Computed values

1. rock-salt cesium iodide: r2SCAN+rVV10 calculated direct band gap with SOC 4.14 eV [experiment: CsI (Pm-3m): band gap = 6.2 eV]
2. Sr2Mg3 (Fdd2): r²SCAN CIE 1976 lightness 88, CIELAB a* 1, b* 9, chroma in the CIE L*a*b* colour space 9
3. Cs2TlAg3Cl6 (P4/mmm): r2SCAN+rVV10 shifted to the HSE06 gap ordinary refractive index at 589 nm 1.85, n (E ∥ c, λ = 589 nm) 1.86
4. Al2W3O12 (Pbcn): HSE06 calculated minimum direct energy gap 6.18 eV, calculated fundamental gap including spin–orbit effects 6.08 eV, calculated direct band gap with SOC 6.12 eV
5. olivine-type calcium thiosilicate: r²SCAN electron effective mass along [010] 0.71 mₑ, electron m* (∥ c) 0.75 mₑ, me* along a 11 mₑ
6. Cs2KCuCl6 (Fm-3m): r2SCAN+rVV10 E_above_hull 21 meV/atom, cohesion energy 3.13 eV/atom, ρ 3.30 g/cm³
7. SrFe2Rh3 (P6/mmm): r²SCAN unscreened free-carrier plasma energy ħω_p 3.65 eV, smallest eigenvalue of the unscreened plasma frequency tensor 3.11 eV, lowest plasmon energy 9.03 eV, −ε′/ε″ (633 nm) 0.15, absorptance averaged over the solar spectrum in the opaque limit 37 %, luminous transmittance T_lum for a 10 nm thin film 16 %
8. CsRbThCl6 (P-31c): r2SCAN+rVV10 shifted to the HSE06 gap long-wavelength refractive index 1.58, optical permittivity ε_opt 2.50, real part of the complex refractive index at 589 nm 1.60, long-wavelength refractive-index anisotropy 0.018, optical anisotropy Δn (589 nm) 0.019, Abbe coefficient 46
9. Mg4In3Bi (Pmma): r²SCAN ratio of absorption cross-section to particle volume for a small sphere suspended in water at wavelengths of 400 to 700 nm 7.8 μm²/μm³, ratio of absorption cross-section to particle volume for a small sphere suspended in water at wavelengths of 700 to 1350 nm 1.7 μm²/μm³
10. Cs5TlF6 (C2/m): r²SCAN number of 5p electrons per cesium atom in filled states 5.9, occupied Cs 5p band centre relative to the VBM -6.13 eV, number of 6s electrons per thallium atom in filled states 1.9, occupied Tl 6s band centre relative to the VBM -2.43 eV, number of 6p electrons per thallium atom in filled states 0.5, occupied Tl 6p band centre relative to the VBM -2.23 eV
11. Mg3PtIn (Pmmn): r²SCAN DOS at EF 0.33 per eV per atom
12. SrHfTiIr2 (I-4m2): r²SCAN plasma frequency 2.71 eV, Fermi-surface rms average of vF 2.82 ×10⁵ m/s, electrical resistivity times electron MFP 22.5 ×10⁻¹⁶ Ω m², minimum plasma energy ħω_p 2.53 eV, maximum Drude plasma frequency 3.05 eV, ρλ along the most favorable axis 17.5 ×10⁻¹⁶ Ω m²